[DFT-LDA] Zn5Mg3S7Se (space group P3m1), Cd atom occupying a Zn lattice site (Cd_Zn) (site 5 of 5), 1 out of 15 (remark: doubtful: it includes the strain energy of another functional's geometry): substitution energy = 0.39 eV
[PBEsol+D3(BJ)] LaSbP2 (space group Cm), (010) slab, 4.0 Å thick film (remark: doubtful: the cells may differ in a second way, such as a distortion that only some of them made, so their differences needn't come from the stated change): theoretical band gap = 0.46 eV
[HSE] Mg2B (space group P-3m1): density of states within about 0.4 eV of the Fermi level = 0.249 states/eV per atom
[MACE-MPA-0 (machine-learned potential)] AlHf2C MAX phase: volume = 16.6 Å³/atom
[r²SCAN] ordered Ta0.5Nb0.5P (space group C2), Zr atom occupying a Ta lattice site (Zr_Ta) (site 2 of 2), 1 out of 9: lattice constant a = 4.723 Å, lattice constant b = 11.48 Å, lattice constant c = 7.467 Å, mean distance from the doped site to its 6 nearest neighbours = 2.589 Å, change in volume per atom = 0.823 %
[r²SCAN] IrTaHf2 (space group P4/mmm): lattice constant a = 3.267 Å, lattice constant c = 6.952 Å
[HSE] Zn2CdSe3 (space group Cc): theoretical widest gap near the Fermi level = 1.974 eV, theoretical gap between filled and empty levels = 1.974 eV
[r²SCAN] Mo3V3Si2 (space group R32), (10-10) slab, 9.7 Å thick film: work function = 4.15 eV
[SCAN+rVV10] MgScZrIr (space group F-43m), (110) surface, 4.7 Å film (remark: doubtful: it includes the strain energy of another functional's geometry): surface energy = 1.41 J/m2
[HSE] AlRhRuSi (space group F-43m) (remark: doubtful: it includes the strain energy of another functional's geometry): formation energy = -1.03 eV/atom
[HSE] Cu3Pd8 (space group C2/m) (remark: doubtful: it includes the strain energy of another functional's geometry): formation energy = -0.12 eV/atom
[GGA-PBEsol] Mn2ZrP2 (space group I4/mmm), (100) slab, 7.6 Å thick film (remark: doubtful): work function = 4.51 eV
[MACE-MPA-0 (machine-learned potential)] Sn3Sc4Y2O2 (space group I4/mmm), Ge atom occupying a Sn lattice site (Ge_Sn) (8-fold site), 1 out of 9: substitution energy = -0.52 eV
[r²SCAN] RhMoZr6 (space group I4/mmm): volume = 20.5 Å³/atom
[GGA-PBEsol] Ti4Pt4Ge3Si (space group R3m), Ag substituting for Pt (site 4 of 4), 1 in 12: net spin moment of the cell = 0.970 μB, largest spin moment on one atom = 0.134 μB
[PBE0] Ga3NAs2 (space group Pmm2), neutral As vacancy (site 1 of 3), 24-atom cell (remark: doubtful): net spin moment of the cell = 0.000 μB, largest spin moment on one atom = 0.000 μB
[r2SCAN+SOC] Zn2AgLa (space group Fm-3m), Sn atom occupying a Zn lattice site (Sn_Zn), 1 out of 16: density of states within about 0.4 eV of the Fermi level = 0.417 states/eV per atom
[r²SCAN] In8Cu4Ca (space group C2/m), neutral In vacancy defect (Vac_In) (site 2 of 4), simulation box of 26 atoms: density of states within about 0.4 eV of the Fermi level = 0.316 states/eV per atom
[GGA-PBEsol] IrGeSe, slab cut parallel to the (001) plane, thickness: approx. 14 Å, indexing: ordered cell, substitution: S for outermost Se: mean distance to the nearest neighbour = 2.401 Å, height between the outermost atoms = 12.37 Å, distance from a replaced site to the nearest atom of the rest of the film = 2.334 Å
[GGA-PBEsol] LaCaNaF6 (space group P3), neutral F vacancy defect (Vac_F) (next to 2 Ca, 8 F, 1 La and 1 Na), simulation box of 27 atoms: theoretical widest gap near the Fermi level = 5.559 eV, theoretical gap between filled and empty levels = 0.667 eV
[r²SCAN] Ta2Sr3O7 (space group I4/mmm), neutral O vacancy defect (Vac_O) (site 3 of 3), 24-atom supercell, elemental reference states: formation energy = 6.39 eV
[GGA-PBEsol] Zr2CrZn (space group P4/mmm), Ni substituting for Cr, 1 in 8 (remark: doubtful: two programs disagree under PBEsol): net spin moment of the cell = 3.059 μB
[MACE-MPA-0 (machine-learned potential)] palladium(II) oxide chloride (Pd2OCl2) (space group I4_1/amd): formation energy = -0.57 eV/atom
[GGA-PBEsol] Al4RhSrSi2 (space group P4/mmm), Tl atom occupying an Al lattice site (Tl_Al), 1 out of 16: density of states within about 0.4 eV of the Fermi level = 0.253 states/eV per atom
[HSE] Dion–Jacobson Nb2BiCsO7, neutral Nb vacancy defect (Vac_Nb), 44-atom supercell, elemental reference states (remark: doubtful: the cell isn't fully relaxed): formation energy = 12.85 eV
[r²SCAN] AlGaS3 (space group Pnma), neutral Al-on-Ga antisite defect (Al_Ga), simulation box of 40 atoms: mean outward shift of the defect site's first shell of neighbours = -0.018 Å, largest shift of a host atom = 0.031 Å
[r²SCAN] Y3MnAl3Si2 (space group P-62m) (remark: not the ground state; doubtful): volume = 19.3 Å³/atom
[HSE] rhombohedral lanthanum gallium oxide, Nd atom occupying a La lattice site (Nd_La), Nd doping level: 25% (remark: doubtful): theoretical widest gap near the Fermi level = 5.168 eV [lab value: undoped LaGaO3 (Pnma): band gap 4.4 eV]
[GGA-PBEsol] Al2Ga2AsSb3 (space group Pm), Ge atom occupying a Ga lattice site (Ge_Ga) (site 4 of 4), 1 out of 8 (remark: doubtful): substitution energy = 0.87 eV
[HSE] La4InTe3 (space group I4/mmm), (100) surface, 16.0 Å film (remark: doubtful: it includes the strain energy of another functional's geometry): surface energy = 0.50 J/m2
[GGA-PBEsol] Rh2DySi2 (space group I4/mmm), Zr atom occupying a Dy lattice site (Zr_Dy), 1 out of 5: substitution energy = 0.59 eV
[SevenNet-l3i5 (machine-learned potential)] Rh5CuAl6 (space group Immm), (001) surface, 19.1 Å film: surface energy = 1.49 J/m2